PBEsol+U gives the (100) surface of PuOBr (P4/nmm) (4.0 Å film) a total magnetic moment per atom of 1.67 μ_B/atom.
r²SCAN gives a Rh2Cr(10-10) slab (P-62m) (thickness t = 18.4 Å) (remark: doubtful) a total magnetic moment per atom of 0.64 μ_B/atom.
GGA-PBEsol predicts that a Cu2NiRh(100) slab (I-4m2) (thickness t = 7.3 Å) has a total magnetic moment per atom of 0.25 μ_B/atom.
GGA-PBEsol predicts that a Co5Ir4(110) slab (I4/mmm) (thickness t = 11.0 Å) has a total magnetic moment per atom of 0.79 μ_B/atom.
HSE gives a NiF3(11-20) slab (R-3) (thickness t = 7.2 Å) a total magnetic moment per atom of 0.25 μ_B/atom.
GGA-PBEsol predicts that a (11-20) film of RbCrVCl6 (about 9 Å thick, with F for the outermost Cl) has a total magnetic moment per atom of 0.67 μ_B/atom.
r²SCAN gives an AlCo2Mo(110) slab (Fm-3m) (thickness t = 8.2 Å) a total magnetic moment per atom of 0.50 μ_B/atom.
DFT-LDA gives a SnNiMn(10-10) slab (P63/mmc) (thickness t = 11.2 Å) a total magnetic moment per atom of 1.28 μ_B/atom.
r2SCAN+D3(BJ)-ATM gives a VHfO4(010) slab (P2/c) (thickness t = 5.1 Å) a total magnetic moment per atom of 0.17 μ_B/atom.
WC predicts that CrIn2ScO6 (R3) has a total magnetic moment per atom of 0.30 μ_B/atom.
r²SCAN gives Mn2As (F-43m) a total magnetic moment per atom of 1.36 μ_B/atom.
DFT-LDA predicts that the (10-10) surface of RhCo2NiAl4 (R-3m) (5.9 Å film) has a total magnetic moment per atom of 0.00 μ_B/atom.
vdW-DF2 predicts that Al2Ag2Co (I4mm) has a total magnetic moment per atom of 0.09 μ_B/atom.
GGA-PBEsol predicts that MnFeCo3NiPd2 (C2/m) has a total magnetic moment per atom of 1.51 μ_B/atom.
PBEsol+SOC gives Ni4Co (I4/m) a total magnetic moment per atom of 0.82 μ_B/atom.
optPBE-vdW predicts that a PdCo4(10-11) slab (R-3m) (thickness t = 6.6 Å) has a total magnetic moment per atom of 1.46 μ_B/atom.
r²SCAN gives a (11-20) film of BaSr2Cu (about 9 Å thick (on the ordered crystal's own axes), with Eu for the outermost Ba) a total magnetic moment per atom of 1.14 μ_B/atom.
rVV10 predicts that PtMn3S8 (R-3m) has a total magnetic moment per atom of 0.75 μ_B/atom.
HSE gives a slab cut parallel to the (0001) plane of Al2Cu2Ni (film thickness ~10 Å, plane indexed on the ordered lattice, Mn replacing the outermost Al atoms) a total magnetic moment per atom of 1.93 μ_B/atom.
SOGGA gives Al6Ir5CoTa4 (I-42m) a total magnetic moment per atom of 0.07 μ_B/atom.
HSE12 gives GdCuGa3 (I4mm) a total magnetic moment per atom of 1.43 μ_B/atom.
HSE gives a NiPt4Co(110) slab (P4/mmm) (thickness t = 3.8 Å) (remark: doubtful: the cells may be in different spin or electronic states, so their differences needn't come from the stated change) a total magnetic moment per atom of 0.89 μ_B/atom.
HSE gives Ni6PdCo5 (Cmmm) a total magnetic moment per atom of 1.26 μ_B/atom.
r²SCAN predicts that a slab cut parallel to the (110) plane of TiNaCs2Br6 (roughly 8 Å in thickness, outermost Br sites occupied by Cl) has a total magnetic moment per atom of 0.10 μ_B/atom.
PBEsol+SOC gives B19 AuTi a total magnetic moment per atom of 0.44 μ_B/atom.
GGA-PBEsol gives Fe4SrBaSe8 (P4/m) (remark: not the ground state) a total magnetic moment per atom of 0.13 μ_B/atom.
r²SCAN predicts that a PtCo3Rh(11-20) slab (R3m) (thickness t = 5.2 Å) has a total magnetic moment per atom of 1.47 μ_B/atom.
GGA-PBEsol predicts that Fe3Ni2 (Pmna) has a total magnetic moment per atom of 1.77 μ_B/atom. As measured, Fe0.6Ni0.4 (alloy, Fm-3m) has a saturation moment per atom of 1.673 μB (5 K, SQUID magnetometry).
GGA-PBEsol predicts that Ni5CoFe2 (Cmmm) has a total magnetic moment per atom of 1.27 μ_B/atom.
HSE12s predicts that ULi2N2 (P-3m1) has a total magnetic moment per atom of 0.40 μ_B/atom.
GGA-PBEsol predicts that a NiCo(10-11) slab (P-3m1) (thickness t = 6.2 Å) has a total magnetic moment per atom of 1.21 μ_B/atom.
optB88-vdW predicts that the (010) surface of CoNi5 (Cmmm) (10.4 Å film) has a total magnetic moment per atom of 0.84 μ_B/atom.